{"compound": "tetragonal RbLiMgF₄", "space_group": "P4/mmm", "system": "under an applied pressure of 2 GPa", "method": "HSE06@PBE", "calculated lowest direct bandgap [eV]": 8.002}
{"compound": "YSc2InN4", "space_group": "I4/mmm", "method": "PBEsol", "remark": "doubtful", "static relative permittivity": 119}
{"compound": "rhombohedral ordered Ge₀.₂₅Si₀.₇₅", "space_group": "R3m", "system": "-2% (0001) biaxial strain", "method": "LDA", "remark": "without LO-TO splitting", "highest-frequency Γ mode without LO–TO splitting [1/cm]": 522, "experiment": "Ge0.25Si0.75 (diamond-type random alloy, Fd-3m): highest zone-centre phonon 502 cm⁻¹ (film, 300 K, Raman scattering)"}
{"compound": "Ga5P4As", "space_group": "R3m", "system": "+1.6% uniaxial strain along [1-100]", "method": "PBEsol", "average Poisson strain [%]": -0.356}
{"compound": "rhombohedral ordered Mg₀.₄Zn₀.₆O", "space_group": "R3m", "method": "r2SCAN", "directionally averaged hole effective mass (harmonic mean) [m₀]": 0.908}
{"compound": "rock salt ScN", "space_group": "Fm3̄m", "system": "under uniaxial strain of +1.5% in the [001] direction, other dimensions fixed", "method": "TPSS", "density of states within about 0.2 eV of the Fermi energy [states/eV per atom]": 0.017}
{"compound": "tetragonal Ca₂TiCrO₆", "space_group": "P4/mmm", "method": "PBEsol", "net magnetic moment μ [μB per atom]": 0.2}
{"compound": "orthorhombic CsCuCl₂", "space_group": "Cmcm", "method": "PBE", "formation energy from the elements [eV per atom]": -1.2}
{"compound": "orthorhombic ordered Ge₀.₅Si₀.₅O₂", "space_group": "C222₁", "system": "+1% (001) biaxial strain", "method": "revPBE+D3", "E_strained − E_unstrained [meV/atom]": 0.571, "average in-plane stress (tensile positive) [GPa]": 0.702}
{"compound": "In2Ga2SSe3", "space_group": "P3m1", "method": "PBE+D3(BJ)", "conduction-band effective mass [m₀]": 0.11}
{"compound": "tetragonal ordered Nb₀.₅Ta₀.₅C", "space_group": "P4/mmm", "method": "optB88-vdW", "density of states within about 0.2 eV of the Fermi energy [states/eV per atom]": 0.349, "⟨v_F⟩ [10⁵ m/s]": 8.401, "G_Hill [GPa]": 226.2, "Hill-averaged Young's modulus [GPa]": 546.2, "second-order elastic constant C11 [GPa]": 594.9, "second-order elastic constant C12 [GPa]": 224.3}
{"compound": "orthorhombic ordered Hf₀.₅Zr₀.₅O₂", "space_group": "Pmmn", "system": "+3% [010] uniaxial strain", "method": "WC", "calculated band gap [eV]": 4.0}
{"compound": "rhombohedral Mg₂PCl", "space_group": "R3m", "method": "PBE+D3(BJ)", "second-order elastic constant C33 [GPa]": 33.49, "second-order elastic constant C44 [GPa]": 10.96}
{"compound": "SnBiSbTe4", "system": "sheet, +3% biaxial strain in its plane", "method": "PBE0@PBE", "EA [eV]": 4.5}
{"compound": "CaSnCl4", "space_group": "P4/nmm", "system": "at 2 GPa", "method": "rev-vdW-DF2", "directionally averaged hole effective mass (harmonic mean) [m₀]": 1.354}
{"compound": "cubic AlLaO₃", "space_group": "Pm3̄m", "system": "+3% [110] uniaxial strain", "method": "LDA", "calculated band gap [eV]": 3.1, "experiment": "unstrained AlLaO3 (R-3c): band gap 5.6 eV (single crystal, optical measurement)"}
{"compound": "monoclinic YScO₃", "space_group": "P2/m", "system": "+0.5% (001) biaxial strain", "method": "PBE", "directionally averaged hole effective mass (harmonic mean) [m₀]": 0.907, "E_strained − E_unstrained [meV/atom]": 0.208, "average in-plane stress (tensile positive) [GPa]": 0.643}
{"compound": "trigonal Al₃As₂Sb", "space_group": "P3m1", "system": "using the Ga₃As₂Sb cell parameters", "method": "PBE0", "calculated band gap [eV]": 2.0}
{"compound": "hexagonal MgZn₂O₃", "space_group": "P6₃mc", "system": "+3% (101̄0) biaxial strain", "method": "rigid-ion Morse (force field)", "E_strained − E_unstrained [meV/atom]": 9.578, "average in-plane stress (tensile positive) [GPa]": 4.451}
{"compound": "trigonal TaHf₂S₄Se₂", "space_group": "P3̄m1", "method": "PBE+D3(BJ)", "density of states within about 0.2 eV of the Fermi energy [states/eV per atom]": 0.279}
{"compound": "rhombohedral Bi₈Te₉", "space_group": "R3̄m", "system": "+0.75% [112̄0] uniaxial strain", "method": "GFN1-xTB (tight binding)", "E_strained − E_unstrained [meV/atom]": 0.169, "tension-positive uniaxial stress [GPa]": 0.235}
{"compound": "GaVS2Se2", "space_group": "P-4m2", "system": "-4.5% biaxial strain in the (001) plane, other dimensions held", "method": "PBE+D3(BJ)", "density of states within about 0.2 eV of the Fermi energy [states/eV per atom]": 0.464, "spin polarization near the Fermi level [%]": 62.11, "largest local spin magnetic moment μ_spin [μ_B]": 1.008, "average in-plane stress (tensile positive) [GPa]": -4.123}
{"compound": "delafossite AgInO₂", "system": "-3.6% (101̄0) biaxial strain", "method": "PET-OMAD-S (machine-learned potential)", "softest optical mode frequency at q = 0 (negative if unstable) [1/cm]": 77.21}
{"compound": "rock salt PbSe", "method": "LDA", "calculated lowest direct bandgap [eV]": 0.258, "experiment": "smallest direct gap 0.29 eV (rocksalt, 300 K)"}